Computed values

crystal & symmetry & method & result & measured \\
\hline
ordered In2Te0.5Se2.5 & Imma & HSE06 & theoretical minimum direct band gap 0.38 eV & - \\
GeSi5C6 & P-4m2 & HSE06 & theoretical minimum direct band gap 2.22 eV; theoretical fundamental gap including spin–orbit effects 2.20 eV & - \\
K3SrTeBr3 & P4/mmm & HSE06 & theoretical minimum direct band gap 3.21 eV & - \\
CsGaSi3P4 & P21/m & HSE06 & theoretical minimum direct band gap 2.34 eV; theoretical fundamental gap including spin–orbit effects 2.10 eV & - \\
Ba3Zr2S7 & C2/m & HSE06 & theoretical minimum direct band gap 1.83 eV & Ba3Zr2S7 (P42/mnm): band gap = 1.28 eV (single crystal, 295 K, photoluminescence peak) \\
In4SnSe2S6 & Cm & r2SCAN & theoretical minimum direct band gap 0.38 eV & - \\
K2Zn5Te6 & P-4m2 & HSE06 & theoretical minimum direct band gap 1.90 eV & - \\
AlTe & P63/mmc & HSE06 & theoretical minimum direct band gap 2.47 eV & - \\
Cu4SiS4 & Pnma & HSE06 & theoretical minimum direct band gap 2.13 eV & - \\
ZnAl2SnP4 & I-4 & HSE06 & theoretical minimum direct band gap 2.18 eV; theoretical fundamental gap including spin–orbit effects 2.02 eV & - \\
SrGa12O19 & P63mc & HSE06 & theoretical minimum direct band gap 4.02 eV; theoretical fundamental gap including spin–orbit effects 4.02 eV; D_calc 6.13 g/cm3; energy relative to competing phases 15 meV per atom & - \\
CaLaAlTiO6 & R3 & HSE06 & theoretical minimum direct band gap 4.84 eV; theoretical fundamental gap including spin–orbit effects 4.77 eV & - \\
LiCa2I2Cl2F & P-1 & r²SCAN+rVV10 & theoretical minimum direct band gap 4.61 eV & - \\
LiCuAl2S4 & Pc & r2SCAN & theoretical minimum direct band gap 3.09 eV & - \\
Li2ZnSiTeSe3 & Pmn21 & HSE06 & theoretical minimum direct band gap 2.31 eV; theoretical fundamental gap including spin–orbit effects 2.24 eV & - \\
CsMoReO7 & Cmc21 & r²SCAN+U+rVV10 & theoretical minimum direct band gap 3.27 eV & - \\